DFT results

C₆H₅FN₂ (P1̄), under an applied pressure of 4.5 GPa; r²SCAN+D3(BJ); cell length a 5.521 Å; b 6.437 Å; lattice parameter c 7.569 Å; ρ 1.791 g/cm³; average nearest-neighbor distance 1.125 Å; minimum distance from N to its nearest neighbors 1.151 Å
C2H8IN (C2/m), at 4.5 GPa; PET-OMAD-S+D3(BJ) (machine-learned potential) (remark: doubtful: it relaxed to a cell whose proportions differ from the given one's by over 8%); cell volume per atom 8.2 Å3/atom
Sr₄Se₃ (R3̄m); rev-vdW-DF2; cell volume per atom 34.8 Å3/atom
2H delafossite CuYO₂; RS-DDH; threshold energy for strong absorption (10 per micrometer) 4.534 eV; reflectance at 589 nm 11.87 %; refractive index at a wavelength of 589 nm 2.051; optical extinction coefficient at a wavelength of 589 nm 0.000; refractive index at a wavelength of 193 nm 1.897; optical extinction coefficient at a wavelength of 193 nm 0.617
Sn₄PtNiFe₂V₄ (I4̄); MACE-MPA-0 (machine-learned potential); E_f -0.09 eV/atom
bismuth tetroxide (BiO₂) (C2/c), under biaxial strain of +1% in the (001) plane; GW (G₀W₀@r²SCAN); calculated bandgap 2.29 eV [observed: unstrained BiO2 (C2/c): optical gap 2.0 eV (at an unstated temperature)]
ordered GeS₁.₅Te₀.₅, isolated sheet, +1.6% equibiaxial in-plane strain; r²SCAN+rVV10; N(E) within ~0.2 eV of E_F 0.202 states/eV per atom
PdSrO₃ (P6₃/mmc); DFT (r2SCAN); CBM effective mass 0.99 m₀
NaSbO2 (C2/c); MACE-MPA-0 (machine-learned potential) (remark: without LO-TO splitting); ω_max(Γ) 560 cm⁻¹
Ni₂TiW₅ (P4̄m2); PET-OMat-S (machine-learned potential); Hill-averaged shear modulus G_H 99.95 GPa; VRH-averaged elastic modulus E 264.3 GPa; elastic tensor component C11 471.6 GPa; elastic tensor component C12 147.3 GPa; elastic tensor component C13 134.2 GPa; elastic tensor component C33 456.5 GPa
ordered Ge₃Sn₀.₅Si₁.₅C₃ (Pm); hybrid DFT (HSE06); cell volume per atom 14.0 Å3/atom
NiPtBa₂Se₆ (Fm3̄m); PBEsol+DMFT; long-time d-shell moment in the paramagnet (maximum over sites) 0.118 Bohr magnetons; largest instantaneous d-shell magnetic moment 1.010 Bohr magnetons; effective mass enhancement 1.060